Computed values

At the a learned potential, harmonic, on a structure that the potential relaxed and DFT didn't level, Rh4GeSb3 (#6) shows a lowest optical phonon at Γ (negative if imaginary) by a learned potential of 83 cm⁻¹, a highest phonon at Γ without the LO shift by a learned potential of 250 cm⁻¹, a lowest phonon among the waves that double the cell (negative if imaginary) by a learned potential of 60 cm⁻¹, a most imaginary phonon (negative, or 0 if there is none) by a learned potential of 0 cm⁻¹, a top of the phonon spectrum by a learned potential of 257 cm⁻¹ and a mean phonon frequency by a learned potential of 160 cm⁻¹.
At the derived from AMSET without the carriers' screening of phonons (r²SCAN's bands fitted to HSE06's, with spin-orbit coupling), and from the phonons' Boltzmann equation (r²SCAN) level, chalcopyrite CuAlS2 (#122) shows a peak figure of merit with holes at 600 K for the lattice scaled from 300 K of 0.217.
According to r2SCAN meta-GGA, Mn3Fe (#71) has a formation energy of 0.05 eV/atom.
At the r²SCAN+U level, Sr2CuF6 (#64) (remark: the magnetic order is undecided) shows a largest atomic moment of 0.79 μB, a magnetisation of 0.09 T and a lead of parallel spins over the best other order of 0.0 meV per magnetic atom.
In experiments on CdGeO3 (C2/c), the volume is 13.41 Å³/atom (diffraction). According to HSE06 hybrid DFT, CdGeO3 ilmenite (#148) has a volume of 11.3 Å³/atom.
According to HSE06, of the electrons alone, at long wavelengths, TiSn7O16 (#71) has a birefringence of 0.122 and a refractive index of 2.025.
According to HSE06 hybrid DFT, MgGeAs2 (#122) has a calculated least direct gap of 1.51 eV and a calculated band gap with spin-orbit coupling of 1.45 eV.
At the r2SCAN meta-GGA level, the CaHf3N4 (10-11) surface (#194) shows a surface energy of 2.02 J/m2.
According to r2SCAN meta-GGA, NaO3 (Imm2) has a bulk modulus of 30 GPa.
At the r2SCAN meta-GGA level, Ag2CdSiTe4 (#82) shows a calculated Kane energy of the transition across the least direct gap of 2.85 eV.
At the Boltzmann equation in r²SCAN+U level, MnWO4 (#13) (remark: without scattering by spins) shows a ratio of the best direction's lattice thermal conductivity to the worst's at 300 K by the Boltzmann equation in r2SCAN+U of 2.13, a lattice thermal conductivity in its worst direction at 300 K by the Boltzmann equation in r2SCAN+U of 3.61 W/(m K) and a mean lattice thermal conductivity in r2SCAN+U at 300 K of 5.40 W/(m K).
At the r2SCAN meta-GGA level, Sm6NpO12 (#148) shows a shear modulus of 61 GPa and a Young's modulus of 160 GPa.